## AlN (Fm-3m), (110) surface, 10.0 Å film
PBEsol results
surface energy: 3.4 J/m2

## B2NP (No. 156), (11-20) surface plane, 4.3-Å-thick slab
PBE results
electron affinity: 5.2 eV

## In2O3 (indium oxide) (No. 12)
r2SCAN+D3(BJ) results
remark: doubtful: it includes the strain energy of another functional's geometry
energy of formation: -1.8 eV/atom
experiment: In2O3 (Ia-3): formation enthalpy = -1.93 eV/atom (298 K)

## SrCuP (P63/mmc), Zn substituting for Cu, 1 in 8
PBEsol results
lattice constant a: 4.052 Å
lattice constant c: 8.553 Å
mean distance from the doped site to its 3 nearest neighbours: 2.375 Å
change in volume per atom: 0.605 %

## In2GaAl2N5 (indium gallium aluminum nitride) (No. 160), O replacing N (next to 3 Ga and 1 In), 1 out of 15
PBE results
substitution energy: -1.6 eV

## Bi2MnSe2Te2 (No. 160), 2D sheet, 1L
vdW-DF results
net moment: 0.7 μB/atom

## V2InB2 (vanadium indium boride) (No. 65)
SevenNet-0 (machine-learned potential) results
remark: doubtful: it relaxed to a cell whose proportions differ from the given one's by over 8%
volume: 12 Å³/atom

## YAlN2 (yttrium aluminum nitride) (No. 123)
PET-OMat-S+D3(BJ) (machine-learned potential) results
shear modulus (Hill average): 142.1 GPa
Young's modulus (Hill average): 337.8 GPa
elastic constant C11: 377.8 GPa
elastic constant C12: 67.78 GPa
elastic constant C13: 93.00 GPa
elastic constant C33: 365.4 GPa

## antifluorite Na2O, neutral O vacancy defect, in the oxygen-rich limit, using a cell of 48 atoms
r²SCAN results
remark: doubtful
defect formation energy: 5.3 eV

## L11 PtCu (R-3m), (11-20) surface, 6.8 Å film
LDA results
work function: 4.9 eV

## BN (No. 187), 2D sheet, 1L
non-SCC DFTB+LJ (tight binding) results
theoretical band gap: 3.9 eV
experiment: BN (P-6m2): optical gap = 5.83 eV (film, 1 layer, UV-vis absorption)

## chalcopyrite ZnSnP2 (I-42d), (110) surface, 8.0 Å film
PBE results
electron affinity: 4.3 eV
experiment: ZnSnP2 (chalcopyrite, I-42d): electron affinity = 4.25 eV